With rVV10, we obtain for Ga₂Se₂Te in R3̄m (+0.5% (0001) biaxial strain) a V/N of 24.9 Å³/atom. When unstrained Ga2Se2Te (I41md) is measured, the volume is 28.26 Å³/atom (diffraction).

With DFT-PBEsol, we obtain for Pt₅Cu in P4/mmm a formation energy per atom of -0.04 eV atom⁻¹.

With DFT-PBEsol, we obtain for MgCdPt₂In₂ in P4̄m2 (-1% (001) biaxial strain) (remark: without LO-TO splitting) a highest-frequency Γ mode without LO–TO splitting of 240 cm^-1.

With hybrid DFT (HSE06), we obtain for KRb₃Li₂Bi₂ in Pm a V/N of 40.6 Å³/atom.

Calculations on SrAuSi in P6₃/mmc with TM yield a DOS within ~0.2 eV of E_F of 0.707 states/eV per atom.

Calculations on HfCr₂ in Fd3̄m with WC yield a lowest q = 0 optical phonon frequency ν_opt (minus sign if imaginary) of 164.1 cm^-1.

With DFT (r2SCAN), we obtain for In₄GaSb₅ in Imm2 (+1.2% (001) biaxial strain) a V/N of 34.3 Å³/atom.

With MS1, we obtain for TiMo₂Al in F4̄3m a V/N of 15.5 Å³/atom.